DFT results

We ran DFT (PBEsol) on VCoNiSi3 in R3m (+1.2% axial strain in the [0001] direction) and found that its cell volume per atom is 13.0 Å³/atom.

When Al2InGaO6 in R3 (under an applied pressure of 2 GPa) is calculated with DFT (PBEsol), the change in cell volume is -0.934 %.

When Cu3Al5 in Pm (+2% axial strain in the [100] direction) is calculated with MACE-MPA-0 (machine-learned potential), the E(ε) − E(0) is 1.364 meV per atom and the uniaxial stress σ (positive in tension) is 1.489 GPa.

When gallium arsenide (GaAs) in R-3m is calculated with GW (G₀W₀@PBE), the calculated minimum direct band gap is 1.282 eV. As measured, GaAs (zincblende, F-43m) has a band gap of 1.43 eV.

When GeBi4Te7 in P-3m1 (-1.5% (0001) biaxial strain) is calculated with DFT-LDA, the E(ε) − E(0) is 3.403 meV per atom and the mean in-plane stress σ∥ (positive = tensile) is -1.178 GPa.

When Hf2Nb3N5 in R-3m is calculated with DFT (PBEsol) (remark: without LO-TO splitting), the maximum zone-center phonon frequency (no LO-TO splitting) is 563 cm-1.

We ran DFT (PBEsol) on In2GaSb2Bi in Imm2 (-3% axial strain in the [001] direction) (remark: doubtful) and found that its E(ε) − E(0) is 3.231 meV per atom.

When a 2D sheet of NbW3S8 (+1.2% uniaxial strain along the shortest lattice vector) is calculated with DFT (PBE), the electronic DOS in a window of about ±0.2 eV centered on the Fermi energy is 0.293 states/eV per atom.

We ran WC on Pd4GeSi in Pmmn and found that its electronic DOS in a window of about ±0.4 eV centered on the Fermi energy is 0.467 states/eV per atom.

When InGa3P4 in R3m (+0.8% (11-20) biaxial strain) is calculated with DFT (PBE), the calculated band-gap energy is 0.94 eV.

When Al3GaO6 in Cm is calculated with PET-OMAD-S (machine-learned potential), the lowest zone-center optical phonon frequency (negative if imaginary) is 156.7 cm-1.

When HgBrI in P-4m2 is calculated with GW (G₀W₀@PBE), the calculated minimum direct band gap is 1.663 eV. Measurements on HgBrI (alloy, Cmc21) find a band gap of 2.7 eV (approximate absorption edge from UV-vis diffuse reflectance).

We ran Tersoff (force field) on Ge3Si5 in Cmm2 (+1.6% axial strain in the [010] direction) and found that its lowest zone-center optical phonon frequency (negative if imaginary) is 173.7 cm-1.

When Al2AsSb in P3m1 is calculated with PBE+D3(BJ), the average electron effective mass is 0.11 m_e.

We ran PET-OMAD-S (machine-learned potential) on silicon (Si) in Ia-3 (+2% (001) biaxial strain) (remark: without LO-TO splitting) and found that its maximum zone-center phonon frequency (no LO-TO splitting) is 451 cm-1. Measurements on unstrained Si (Fd-3m) find a highest zone-centre phonon of 520 cm⁻¹ (Raman scattering).

When 4H-silicon carbide (+1.5% (0001) biaxial strain) is calculated with DFT-LDA, the average electron effective mass is 0.35 m_e. In experiments on unstrained SiC (4H, P63mc), the electron mass is 0.36 m_e (300 K).

When YLaAl2O6 in R3 (same cell size and shape as YLuAl2O6) is calculated with DFT (PBEsol), the calculated band-gap energy is 4.16 eV.

We ran PET-OMAD-S+D3(BJ) (machine-learned potential) on calcium carbide-II in C2/c and found that its lowest zone-center optical phonon frequency (negative if imaginary) is 113.5 cm-1.

When Li3AsTe4 in I-42m is calculated with DFT (PBE), the calculated minimum direct band gap is 0.681 eV.

When GeSi7 in R3m (under biaxial strain of +1.6% in the (0001) plane, other dimensions fixed) is calculated with GFN1-xTB (tight binding), the average electron effective mass is 0.32 m_e.

We ran DFT (PBEsol) on CoIn2TiO6 in P-6m2 and found that its electronic DOS in a window of about ±0.2 eV centered on the Fermi energy is 0.309 states/eV per atom, its spin polarization near the Fermi level is -57.97 % and its largest local magnetic moment (spin contribution) is 1.032 Bohr magnetons.

We ran DFT (PBE) on HfZr4O10 in R-3m (under an applied pressure of 6 GPa) and found that its calculated minimum direct band gap is 3.784 eV.

We ran DFT (PBE) on Pt2MnSe3 in P-3m1 and found that its magnetic moment is 0.74 μB/atom.

We ran DFT (PBE) on Y2FeAlO6 in P4/mmm and found that its cell volume per atom is 10.5 Å³/atom.

When lithium nitrate (LiNO3) in R-3c is calculated with PBEsol+D3(BJ), the calculated minimum direct band gap is 3.419 eV.

When scandium tantalate (ScTaO4) in P-4m2 is calculated with DFT (PBEsol), the hole effective mass (harmonic mean over directions) is 1.230 m_e.

When TaNbSe5 in Pmm2 is calculated with PBE0@PBE, the calculated band-gap energy is 1.89 eV.

We ran AM05 on Ag2PdO2 in Immm and found that its cell volume per atom is 13.4 Å³/atom. When it is measured, the volume is 13.56 Å³/atom (diffraction).

When CdZnSn2O6 in R3 (-2.25% (10-10) biaxial strain) is calculated with DFT (PBEsol), the cell length c is 14.08 Å, the mass density is 7.134 g cm⁻³, the average distance from each atom to its closest neighbor is 2.046 Å, the minimum distance from Cd to its nearest neighbors is 2.169 Å, the longest center-to-vertex distance in the Cd coordination polyhedron is 2.524 Å and the strain perpendicular to the (10-10) plane is 2.117 %.

We ran PBE+D3(BJ) on CuSbCl2I2 in P3m1 (under an applied pressure of 2 GPa) and found that its cell volume per atom is 26.1 Å³/atom.

When Al8P2As3Sb3 in P3m1 (-2.4% axial strain in the [0001] direction) is calculated with PET-MAD-S 1.6 (machine-learned potential), the E(ε) − E(0) is 5.701 meV per atom and the uniaxial stress σ (positive in tension) is -3.067 GPa.

When w-aluminum nitride (-0.5% axial strain in the [1-100] direction) is calculated with HSE06@PBE, the calculated minimum direct band gap is 5.577 eV. Experiment gives unstrained AlN (wurtzite, P63mc) a band gap of 6.2 eV (298 K).